Calculated properties

compound	space group	case	method	remark	result	experiment
Al₈PAs₆Sb	R3m	-	PET-OMat-S (machine-learned potential)	without LO-TO splitting	highest phonon wavenumber at q = 0 (without LO–TO splitting) 427 cm^-1	-
BaZnGeSi₂	I-4m2	-	PBEsol	-	resistivity ρ at 300 K 33.0 μΩ-cm	-
Na₂LiSb	P6₃/mmc	-	HSE06	-	ΔHf -0.59 eV/atom	-
PtLi₂In	P4/mmm	lattice fixed to that of PtAu₂In	HSE06	-	calculated bandgap energy 0.00 eV	-
CsCaP	P4/nmm	-1% equibiaxial strain in (001)	SCAN0	-	calculated bandgap energy 3.24 eV	-
ordered Mg₀.₅Cd₀.₅Se	P-4m2	-1.5% equibiaxial strain in (100)	PET-OMat-S (machine-learned potential)	-	volume 27.9 Å³ per atom	-
BaS₂	I4/mcm	+1.5% equibiaxial strain in (001)	r²SCAN	-	strain energy per atom 3.401 meV/atom; mean in-plane stress (negative in compression) 1.384 GPa	-
Zr₂Al	I4/mcm	-	PET-MAD-S 1.6 (machine-learned potential)	without LO-TO splitting	highest phonon wavenumber at q = 0 (without LO–TO splitting) 331 cm^-1	-
Li₂TeIBr₅	Cm	-2% uniaxial strain parallel to [100]	HSE06+D3	-	a-axis lattice constant 6.749 Å; unit cell dimension b 11.89 Å; c 6.646 Å; mass per unit volume 4.164 g/cm3; average nearest-neighbor distance 2.677 Å; minimum first-shell distance around I 2.834 Å	-
Lu₂C₃N₆	R32	(10-10) plane strained biaxially by +2.25%, remaining dimensions unchanged	r²SCAN	without LO-TO splitting	highest phonon wavenumber at q = 0 (without LO–TO splitting) 2044 cm^-1	unstrained Lu2C3N6 (R-3c): highest zone-centre phonon 2080 cm⁻¹ (infrared)
Mg2HfTiN4	P2/m	-	PBEsol	-	elastic-constant Debye temperature TD 719.1 K	-
KAlSi	P-6m2	-	r²SCAN	-	mass per unit volume 1.838 g/cm3; c 5.507 Å	-
ordered Ta₅Mo₀.₅W₀.₅	C2/m	-0.75% equibiaxial strain in (001)	r²SCAN+D3(BJ)-ATM	-	mean density of states in a window of roughly ±0.4 eV centred on EF 1.071 states/eV per atom	-
Cs₂Ba₂AsSb	P4mm	2 GPa	r²SCAN+D4	-	volume 43.5 Å³ per atom	-
HfAuCoZn	F-43m	-	r²SCAN	not the ground state	net magnetic moment μ 0.45 Bohr magnetons per atom	-
MgCN2	P63/mmc	+2.25% shear strain between [1-100] and [0001]	r²SCAN	-	strain energy per atom 0.084 meV/atom; shear stress component 0.116 GPa	-
Al₂S₃	Imm2	-	AFQMC	-	cohesive energy 4.539 eV/atom	Al2S3 (P61): cohesive energy 4.59 eV per atom (heats of formation)
NbRuCuAl	F-43m	-	SevenNet-l3i5 (machine-learned potential)	without LO-TO splitting	highest phonon wavenumber at q = 0 (without LO–TO splitting) 302 cm^-1	-
HfTe₂S	P2₁/m	-	LDA	doubtful: it includes the strain energy of another functional's geometry	ΔHf -0.87 eV/atom	-
LaAg₂Al	Fm-3m	-	WC	-	mean density of states in a window of roughly ±0.2 eV centred on EF 0.430 states/eV per atom; Fermi-surface average of vF 5.386 10⁵ m/s	-
antiperovskite Mg₃NAs	Pm-3m	-	LDA	-	volume 14.4 Å³ per atom	-
TiCo₄Ag₃	I4/mmm	-	r²SCAN	doubtful	mean density of states in a window of roughly ±0.2 eV centred on EF 0.508 states/eV per atom; spin polarization P close to the Fermi level -43.83 %; GH 56.93 GPa; aggregate Young's modulus Y (VRH) 150.2 GPa; C11 185.0 GPa; C12 147.7 GPa	-
In₇PAs₆	R3m	-	HISS+SOC	-	calculated bandgap energy 0.80 eV	-
β-Lu₂Si₂O₇	-	-	PBE0-1/3	-	calculated bandgap energy 8.11 eV	optical gap 7.15 eV (10 K, exciton peak in synchrotron VUV luminescence excitation)